DFT results

Formula	Symmetry	System	measured	Method	Remark	Cell volume per atom [Å³/atom]
Sr$_{2}$MnO$_{3}$	Immm, No. 71	-	-	rigid-ion Morse (force field)	doubtful: it relaxed to a cell whose proportions differ from the given one's by over 8%	15.6
Cs$_{2}$PtF$_{4}$Cl$_{2}$	I4/mmm, No. 139	-1% axial strain in the [001] direction	-	r²SCAN	-	22.8
Ba2ZrSnO6	Fm-3m	-	-	HSE	-	14.3
chalcopyrite copper gallium diselenide	-	-	volume = 21.76 Å³/atom (293 K, diffraction)	MS-B86bl	-	22.2
TaAl$_{4}$	I4/m, No. 87	-	-	optB88-vdW	-	16.5
Cs$_{2}$AgAuTiS$_{4}$	C222, No. 21	at p = 1 GPa	-	r²SCAN	-	27.0
Ga$_{2}$S$_{2}$Se	Cc, No. 9	under biaxial strain of -2% in the (001) plane	-	rSCAN	-	22.5
CaPdSb$_{2}$O$_{6}$	R3, No. 146	-	-	WC	-	13.8